First-principles data

1. SrTiSi4N7 [P63mc], (0001) surface: r2SCAN meta-GGA (remark: may be polar) specific surface energy 1.8 J/m²
2. triclinic NbSn2Bi [P-1, triclinic]: r2SCAN+rVV10 ΔH_f -0.1 eV/atom
3. orthorhombic Ga4Si [Pmma, orthorhombic]: r2SCAN meta-GGA net magnetization 0.0 Bohr magnetons per atom
4. Sb2B4O8(C2O4) [C2/c]: r2SCAN+rVV10 ΔH_f -1.9 eV/atom
5. cubic ZnSc2S4 [Fd-3m, cubic]: r2SCAN+rVV10 theoretical E_g 0.9 eV [experiment: band gap = 2.07 eV (powder, diffuse reflectance)]
6. tetragonal FeCo3 [P4/mmm, tetragonal]: r2SCAN meta-GGA μ_0M (r2SCAN) 2.24 T
7. monoclinic BaIr5B3 [Cm, monoclinic]: r2SCAN meta-GGA crystal density 13.52 g cm⁻³, energy above the convex hull of competing phases 27 meV per atom, E_coh per atom 6.63 eV/atom, density of states at the Fermi level 0.40 per eV per atom
8. monoclinic CuGa3O6 [Cm, monoclinic]: r2SCAN meta-GGA theoretical E_g 1.1 eV
9. Sr3Fe2O5F2 [I4/mmm]: HSE06 hybrid DFT net magnetization 0.0 Bohr magnetons per atom
10. monoclinic Ag2ScCl7 [C2/c, monoclinic]: r2SCAN+rVV10 crystal density 3.45 g cm⁻³, energy above the convex hull of competing phases 23 meV per atom, E_coh per atom 3.30 eV/atom
11. orthorhombic Mn3FeIr2 [Imma, orthorhombic], (001) slab: r2SCAN meta-GGA specific surface energy 2.2 J/m²
12. tetragonal BaTi4Cu2 [P4/mmm, tetragonal]: r2SCAN meta-GGA volume 22 Å3/atom
13. trigonal Ba3Cu2Ga [P3m1, trigonal]: r2SCAN meta-GGA volume 37 Å3/atom
14. rhombohedral MnF2 [R-3m, rhombohedral]: r2SCAN+U (remark: the magnetic order is undecided) largest local moment 4.26 μB, net magnetization 0.45 T, energy change from FM to the most stable non-FM ordering -9 meV per magnetic atom [experiment: MnF2 (rutile, P42/mnm): ordered moment = 5 μB (for Mn)]
15. orthorhombic Sn2F [Cmmm, orthorhombic], spin-unpolarized: r2SCAN+rVV10 crystal density 5.36 g cm⁻³, E_coh per atom 3.71 eV/atom, density of states at the Fermi level 0.003 per eV per atom
16. orthorhombic MgB4O7 [Iba2, orthorhombic], (100) slab: r2SCAN+rVV10 (remark: perhaps lowered by a distortion) specific surface energy 1.2 J/m²
17. orthorhombic Nb2VO7 [Pnna, orthorhombic]: r2SCAN+U+rVV10 (remark: the magnetic order is undecided) largest local moment 0.79 μB, net magnetization 0.10 T, energy change from FM to the most stable non-FM ordering 0.0 meV per magnetic atom
18. orthorhombic MoAgAsS [Pmn2_1, orthorhombic]: r2SCAN+rVV10 net magnetization 0.0 Bohr magnetons per atom
19. trigonal MgSb2Te4 [P-3m1, trigonal]: HSE06 hybrid DFT theoretical E_g 0.8 eV
20. triclinic InIrO [P1, triclinic]: r2SCAN meta-GGA largest local moment 0.11 μB, net magnetization 0.00 T, absolute value of the spin polarization at E_F 3 %, energy change from FM to the most stable non-FM ordering 47 meV per magnetic atom
21. monoclinic InOsO4 [P2/c, monoclinic]: a test of r2SCAN's magnetic order (no splitting calculated) (remark: not an altermagnet) average altermagnetic spin splitting (HSE06) 0.000 eV
22. monoclinic C20H18O2N4 [C2/m, monoclinic]: G0W0 with the Bethe-Salpeter equation (from r2SCAN) lowest direct exciton energy (G0W0+BSE) 2.05 eV, theoretical electron–hole binding energy counted in the optical gap E_opt 0.56 eV, E_b (lowest singlet exciton, G0W0 QP levels) 0.56 eV
23. tetragonal PbGeAs2 [I-42d, tetragonal]: r2SCAN+rVV10 ΔH_f 0.1 eV/atom
24. tetragonal Fe2RhPd [I4/mmm, tetragonal], (101) slab: r2SCAN meta-GGA specific surface energy 2.1 J/m²